Computed values

perturbation theory (r2SCAN) predicts that tetragonal BaGe2P2 (space group P4_2mc, No. 105) (temperature: 300, bands: hse06, carriers: holes, doping: 19) has an AMSET input high-frequency relative permittivity of 10.9.

DFT (r2SCAN) gives monoclinic MoNd2O6 (space group C2/c, No. 15) a ΔHf of -3.14 eV atom⁻¹.

DFT (r2SCAN) predicts that orthorhombic AlN (aluminum nitride) (space group Pmn2_1, No. 31) has a modulus of rigidity of 123 GPa and a Young's modulus of elasticity of 306 GPa. Experimentally, AlN (P63mc) has a shear modulus of 137 GPa (ceramic, 298 K, hot-pressed). Experimentally, AlN (phase not stated) has a Young's modulus of 310 GPa (ceramic, liquid-phase sintered).

perturbation theory (r2SCAN) predicts that orthorhombic Bi2SSe2 (space group Pnma, No. 62) has an AMSET input high-frequency relative permittivity of 14.2.

r2SCAN+U predicts that monoclinic CoGeO4Pb (space group P2_1, No. 4) (temperature: 300) (remark: without scattering by spins) has a r2SCAN+U Boltzmann-transport lattice thermal conductivity κl along the highest-κ direction at 300 K of 1.14 W m-1 K-1, an average lattice thermal conductivity of the isotopically pure crystal at 300 K (BTE, r2SCAN+U) of 1.03 W m-1 K-1, a r2SCAN+U phonon thermal conductivity in the a direction at 300 K from Boltzmann transport theory of 0.97 W m-1 K-1, a lattice contribution to the thermal conductivity along b at 300 K (Peierls–Boltzmann equation, r2SCAN with a Hubbard U correction) of 1.14 W m-1 K-1 and a phonon thermal conductivity in the c direction at 300 K from the BTE with r2SCAN+U force constants of 0.99 W m-1 K-1.

r2SCANh predicts that Tl2Pb2ZrO5 (space group C2/m) has a volume per atom of 17.9 Å^3/atom.

phonons alone in r2SCAN, at 300 K predicts that orthorhombic AgCsGePt9Sb2 (space group Amm2, No. 38) has a r2SCAN electron mean free path at 300 K of 6.8 nm.

DFT (r2SCAN) gives the (10-10) surface of CaNd3Sc4Te8 (space group P-3m1) a surface energy γ of 0.62 J/m^2.

r2SCAN+rVV10 gives hexagonal BP (boron phosphide) (space group P6_3/mmc, No. 194) a ΔHf of -0.05 eV atom⁻¹. When BP (F-43m) is measured, the formation enthalpy is -115.5 kJ/mol (298 K, fluorine combustion calorimetry).

DFT (r2SCAN) predicts that alpha-AlF3 (space group R-3c) has a mean sound velocity (Debye average) of 4.96 km/s, a highest acoustic velocity v_max over all propagation directions of 8.11 km/s, a min. single-crystal sound speed (all directions) of 3.82 km/s, a longitudinal acoustic impedance of the polycrystalline aggregate of 21.3 MRayl and a minimum lattice thermal conductivity at 300 K (Cahill model) of 1.43 W m-1 K-1.

hybrid DFT (HSE06) predicts that tetragonal AlTe2Tl (space group I4/mcm, No. 140) has a calculated direct gap Eg^dir of 1.10 eV.

strained cells' stresses (r2SCAN) predicts that monoclinic CdCu2Se3SiTe (space group Cm, No. 8) has a longitudinal elastic constant cl (input to AMSET) of 97 GPa.

r2SCAN+rVV10 gives tetragonal CaTe3Tl4(001) surface (space group I4/mcm, No. 140) a surface energy γ of 0.37 J/m^2.

AMSET without the carriers' screening of phonons (r2SCAN's bands fitted to HSE06's, with spin-orbit coupling) predicts that Sn5TeS4 (space group Cmc21) has an AMSET thermopower at 600 K for 10¹⁹ cm⁻³ hole doping of 261 uV/K and a hole POP scattering rate at 600 K (undoped crystal) of 97.7 per ps.

hybrid DFT (HSE06) gives tetragonal Ni2Sb2ScY (space group P-4m2, No. 115) a calculated direct gap Eg^dir of 0.39 eV.

DFT (r2SCAN) predicts that rhombohedral FMg3N3Nb (space group R3m, No. 160) has a volume per atom of 10.9 Å^3/atom.

hybrid DFT (HSE06) predicts that triclinic As2O2S (space group P1, No. 1) has a calculated direct gap Eg^dir of 3.50 eV.

LDA against the same mixture relaxed again gives tetragonal ordered BeTe0.5Se0.5 (space group I-42d, No. 122) (compare: mixture) a LDA energy relative to the mixture of competing phases of 24 meV/atom.

DFT (r2SCAN) predicts that the (20-21) surface of LuAlO3 (space group P63/mmc) (remark: may be polar) has a surface energy γ of 1.31 J/m^2.

DFT (r2SCAN) predicts that rhombohedral Na3O8Ti4 (space group R-3m, No. 166) has a D_calc of 3.82 g/cm3, an E_hull (compound itself excluded from the hull) of 21 meV/atom, a crystal binding energy relative to isolated atoms of 5.82 eV atom⁻¹ and a DOS(EF) of 0.39 per eV per atom.

DFT (r2SCAN) predicts that AgCuZnSiTe4 (space group Pc) has a volume per atom of 28.2 Å^3/atom.

HSEsol gives orthorhombic Al3As3BeSe (space group Pmn2_1, No. 31) a ΔHf of -0.64 eV atom⁻¹.

DFT (r2SCAN) gives ZrSn2O6 (space group P-31m) a modulus of rigidity of 102 GPa and a Young's modulus of elasticity of 261 GPa.

r2SCAN+rVV10 gives Cs2AuH2I (space group P4/mmm) a ΔHf of -0.78 eV atom⁻¹.